First-principles data

Within DFT (PBEsol), MgInAlO4 [R3m] is found to have a static dielectric constant of 8.9.
InGa4AlSb6 [Cm] ((001) biaxial strain, ε = +3%) was studied in PET-OMat-S (machine-learned potential), where its energy relative to the unstrained cell equals 13.01 meV/atom and its mean in-plane stress, positive in tension equals 2.147 GPa.
Within rev-vdW-DF2, Ge4SnSeTe4 [P4mm] is found to have a volume of 28.6 Å³ per atom.
Within DFT (PBE), MgMnOS [Cm] (+3.6% [100] uniaxial strain, lateral dimensions fixed) is found to have a calculated band gap of 0.35 eV.
WMo6 [R-3] (-3% (0001) biaxial strain, out-of-plane dimension fixed) was studied in DFT (PBE), where its density of states within about 0.2 eV of the Fermi level equals 0.585 states/eV per atom.
CsHfF3 [Pm-3m] was studied in PET-OMat-S (machine-learned potential), where its volume equals 18.2 Å³ per atom.
Within vdW-DF-C09, zinc-blende CdSe [F-43m] (-1.5% [001] uniaxial strain) is found to have a volume of 28.5 Å³ per atom. As measured, unstrained CdSe (P63mc) has a volume of 28.05 Å³/atom (diffraction).
PtPdTe4 [P2/m] (+2% (001) biaxial strain, out-of-plane dimension fixed) was studied in DFT (PBEsol), where its mean distance to the nearest neighbour equals 2.700 Å, its shortest distance from Pt to its first shell of neighbours equals 2.685 Å and its longest distance from Pt to its first shell of neighbours equals 2.716 Å.
Ni4In [P-6m2] was studied in PET-OMat-S (machine-learned potential), where its formation energy equals 0.28 eV per atom.
Within DFT (LDA), SnGe3 [P-4m2] is found to have a density of states within about 0.2 eV of the Fermi level of 0.064 states/eV per atom, a shear modulus (Hill average) of 43.09 GPa, a Young's modulus (Hill average) of 105.1 GPa, an elastic constant C11 of 124.2 GPa, an elastic constant C12 of 21.78 GPa and an elastic constant C13 of 41.32 GPa.
Sr2ZrTaO6 [P4/mmm] was studied in SevenNet-0 (machine-learned potential), where its shear modulus (Hill average) equals 71.45 GPa, its Young's modulus (Hill average) equals 186.6 GPa, its elastic constant C11 equals 317.4 GPa, its elastic constant C12 equals 79.93 GPa, its elastic constant C13 equals 84.11 GPa and its elastic constant C33 equals 309.0 GPa.
Within DFT (PBEsol), CoNi4Si10 [R-3m] (3 GPa) is found to have a density of states within about 0.4 eV of the Fermi level of 0.221 states/eV per atom.
GaScInN3 [P3m1] was studied in DFT (PBE), where its elastic constant C13 equals 86.48 GPa, its elastic constant C33 equals 372.4 GPa, its elastic constant C44 equals 83.69 GPa, its Poisson's ratio (Hill average) equals 0.287, its longitudinal speed of sound in a polycrystal equals 6.837 km/s and its transverse speed of sound in a polycrystal equals 3.737 km/s.
Cd5S4Se [Imm2] was studied in DFT (LDA), where its hole mass (harmonic mean over directions) equals 0.210 m_e.
PbRu3O8 [Cmmm] was studied in SevenNet-0 (machine-learned potential), where its lowest optical phonon at the zone centre (negative if imaginary) equals 75.77 cm⁻¹.
Na6AsPS4Se4 [P1] (+1% biaxial strain in the (001) plane) was studied in PET-OMAD-S+D3(BJ) (machine-learned potential), where its energy relative to the unstrained cell equals 0.710 meV/atom and its mean in-plane stress, positive in tension equals 0.522 GPa.